Calculations on Ni7Co5 in C2/m with DFT (PBEsol) yield a theoretical energy gap of 0.00 eV.
With GLLB-SC, we obtain for α-PbO in P4/nmm a theoretical energy gap of 2.53 eV. Measurements on it find a band gap of 1.9 eV (tetragonal alpha-PbO, optical measurement).
With CAM-B3LYP, we obtain for body-centered tetragonal NbO2 in I4_1/a a mean atomic volume of 11.7 Å³ per atom. In experiments on it, the volume is 11.68 Å³/atom (diffraction).
With r2SCAN+SOC, we obtain for CuWS4 in P2/c an average DOS within approximately ±0.4 eV of the Fermi level of 0.477 states/eV per atom.
With DFT (r2SCAN), we obtain for Ru5Mo in Cmmm (at 6 GPa) an average DOS within approximately ±0.2 eV of the Fermi level of 1.041 states/eV per atom.
Calculations on Al3Co3Si in R-3m with HISS yield a theoretical energy gap of 0.00 eV.
With DFT (r2SCAN), we obtain for WO2 in Pbcn (on the lattice of TiO2) an avg. NN distance rNN of 1.964 Å and a mean distance between the tungsten site and the 6 closest atoms of 1.994 Å.
With DFT (PBEsol), we obtain for L12 TiAl3 in Pm-3m (-3% uniaxial strain along [110], other dimensions held) (remark: without LO-TO splitting) a maximum zone-center phonon frequency (no LO-TO splitting) of 384 cm^-1.
With DFT (r2SCAN), we obtain for NbCoCu4 in F-43m a mean atomic volume of 12.3 Å³ per atom.
With SCAN, we obtain for Al2Ru in I4/mmm (+1.5% biaxial strain in the (100) plane, other dimensions held) an E(ε) − E(0) of 7.544 meV/atom and a mean in-plane stress σ∥ (positive = tensile) of 6.077 GPa.
With hybrid DFT (HSE06), we obtain for Ca3BeN2O in P4/mmm a lowest zone-center optical phonon frequency (negative if imaginary) of 127.9 cm^-1.
With DFT (PBEsol), we obtain for Ni5Pd in C2/m (on the lattice of FeNi5) a net magnetization of 0.57 μ_B/atom.
Calculations on cubic PbCsBr3 (+1% uniaxial strain along [110], other dimensions held) with PET-MAD-S 1.6 (machine-learned potential) yield an E(ε) − E(0) of 0.389 meV/atom and a uniaxial stress (tension positive) of 0.303 GPa.
Calculations on NbCo2Sb in Fm-3m with SCAN yield a ΔEf of 0.00 eV atom⁻¹.
Calculations on WScN3 in Pmc2_1 with hybrid DFT (HSE06) yield a strong-absorption onset (α = 10 μm⁻¹) of 3.233 eV, a reflectance at 589 nm of 29.08 %, a 589 nm refractive index of 3.341, an optical extinction coefficient at a wavelength of 589 nm of 0.000, a 193 nm refractive index of 2.235 and an optical extinction coefficient at a wavelength of 193 nm of 2.209.
With mTASK, we obtain for Mg2Y2O5 in P63/mmc a hole conductivity effective mass (directional harmonic mean) of 1.551 m₀.
With DFT (r2SCAN), we obtain for cubic Laves phase Ru2Np (remark: doubtful) an average DOS within approximately ±0.2 eV of the Fermi level of 1.127 states/eV per atom, a spin polarisation in the vicinity of the Fermi level of 36.17 % and a maximum local spin moment of 3.541 Bohr magnetons.
Calculations on Mn2GeSe4 in I-42m (-1.6% uniaxial strain along [001]) with HSE12s yield a net magnetization of 0.00 μ_B/atom.
Calculations on Al6MnLa in P4/mmm (spins ferromagnetic) with DFT (LDA) yield a mean atomic volume of 18.5 Å³ per atom.
Calculations on NiPt2CoFe2 in P4mm with DFT (PBEsol) yield a net magnetization of 1.47 μ_B/atom.
Calculations on Pb3Hg5S7Se in P3m1 with DFT (r2SCAN) (remark: doubtful) yield a ΔEf of -0.29 eV atom⁻¹.
With DFT (PBEsol), we obtain for NbAlO4 in P2/c a Debye temperature (elastic) of 657.1 K.
Calculations on NiHf2Si2 in C2/m with DFT (LDA) yield an average DOS within approximately ±0.2 eV of the Fermi level of 0.550 states/eV per atom.
Calculations on Zr7W6O30 in P3 with hybrid DFT (HSE06) yield an average DOS within approximately ±0.4 eV of the Fermi level of 0.149 states/eV per atom.